Simulation summary

cubic CdTm<sub>2</sub>S<sub>4</sub> (#227), on the r2SCAN structure; G0W0 and the Wannier-Mott model, for the lowest exciton, which may be dark or indirect (remark: with the binding by the Wannier–Mott model; 4f levels left out); theoretical optical band gap 2.72 eV; vs experiment: optical gap 2.4 eV (spinel, approximate, optical absorption)
triclinic WOF<sub>4</sub> (tungsten oxytetrafluoride) (#2); HSE06+D3 (remark: D3 may have made this false); V/N 14.6 A^3/atom; vs experiment: WOF4 (C2/m): volume 14.86 Å³/atom (diffraction)
cubic silicon pyrophosphate (#205); PBE; highest vibrational frequency at Γ including longitudinal-transverse optical splitting 1305 cm⁻¹
layered perovskite distrontium ruthenate; r²SCAN+rVV10; heat of formation -2.41 eV per atom
orthorhombic ZnSeO<sub>3</sub> (zinc selenite) (#61); optB86b-vdW; lattice parameter a 6.232 Å; b lattice parameter 12.068 Å; lattice parameter c 7.139 Å; vs experiment: a = 6.225, b = 11.976, c = 7.188 Å (diffraction, on the paper's own axes)
MgO (Fm-3m); PBE; V/N 9.6 A^3/atom; vs experiment: volume 9.35 Å³/atom (300 K, diffraction)
Cs2AgInCl6 double perovskite (Fm-3m); r²SCAN0; theoretical direct gap E<sub>g</sub>^dir 3.67 eV
rock-salt CrN (Fm-3m); B3LYP; V/N 9.2 A^3/atom; vs experiment: volume 8.92 Å³/atom (diffraction)
Fe3Al (Fm-3m); revPBE; magnetic moment 1.53 Bohr magnetons per atom; vs experiment: saturation moment per atom 1.3 μB
Heusler AlVMn<sub>2</sub> (#225); MS2; spin magnetic moment μ<sub>S</sub> on the manganese atom 1.51 μB; spin magnetic moment μ<sub>S</sub> on the vanadium atom 1.00 μB; vs experiment: ordered moment 1.5 μB (L21, for Mn, 298 K, neutron powder diffraction), ordered moment 0.9 μB (for V, by neutron diffraction)
orthorhombic Pb<sub>4</sub>V<sub>2</sub>O<sub>21</sub>Se<sub>6</sub> (#43); HSEsol; theoretical energy band gap 3.67 eV
B3 aluminum arsenide, on the r2SCAN structure; G0W0 and the Wannier-Mott model, for the lowest exciton, which may be dark or indirect (remark: estimated for the indirect exciton, with the direct one at 3.17 eV, and with the binding by the Wannier–Mott model); theoretical optical band gap 2.43 eV; vs experiment: band gap 2.16 eV
cubic Laves phase Cr<sub>2</sub>Nb; rVV10; V/N 14.2 A^3/atom; vs experiment: volume 14.13 Å³/atom (diffraction)
cubic zinc selenide; MS2; orientation-averaged shear modulus G 29.4 GPa; polycrystalline Young's modulus E 76.8 GPa; polycrystalline Poisson's ratio ν 0.306; elastic constant C<sub>11</sub> 90.7 GPa; elastic constant C<sub>12</sub> 53.9 GPa; elastic constant C<sub>13</sub> 53.9 GPa; vs experiment: shear modulus 29.1 GPa, Young's modulus 69 GPa, Poisson's ratio 0.28 (zinc blende), C11 81 GPa (cubic, 293 K), C12 49.8 GPa (298 K)
3C-silicon carbide; PBE; theoretical direct gap E<sub>g</sub>^dir 4.53 eV; vs experiment: smallest direct gap 6.0 eV (cubic, 300 K)
tetragonal CoSc<sub>2</sub> (#140); PBE+D3; spin magnetic moment μ<sub>S</sub> on the scandium atom 0.00 μB; spin magnetic moment μ<sub>S</sub> on the cobalt atom 0.00 μB
α-copper(I) azide, on the r2SCAN structure; PBE0; theoretical energy band gap 3.04 eV; vs experiment: band gap 4.17 eV
cubic TiBr<sub>4</sub> (titanium tetrabromide) (#205); PBEsol; theoretical energy band gap 2.76 eV
cubic cadmium fluoride; revTPSS; elastic constant C<sub>33</sub> 175 GPa; elastic constant C<sub>44</sub> 22.0 GPa; elastic constant C<sub>66</sub> 22.0 GPa; vs experiment: C44 21.8 GPa (cubic)
hexagonal Mo<sub>3</sub>Zn<sub>2</sub>O<sub>8</sub> (#186); revPBE+D3; lattice parameter a 5.777 Å; lattice parameter c 9.942 Å; vs experiment: a = 5.784 Å (hexagonal layered Mo3O8 type, powder XRD)
orthorhombic CsGeB<sub>3</sub>O<sub>7</sub> (#33); PBEsol; theoretical energy band gap 4.71 eV; vs experiment: band gap 5.76 eV
2H-WSe2 (P63/mmc); revPBE+D3; lattice parameter a 3.257 Å; lattice parameter c 12.452 Å; vs experiment: a = 3.28, c = 12.98 Å (hexagonal)
zinc aluminate spinel; LAK; heat of formation -2.90 eV per atom; vs experiment: formation enthalpy -2071 kJ/mol (298 K)
orthorhombic Gd<sub>2</sub>Ba<sub>3</sub>P<sub>4</sub>S<sub>16</sub> (#60); BEEF-vdW; theoretical energy band gap 1.25 eV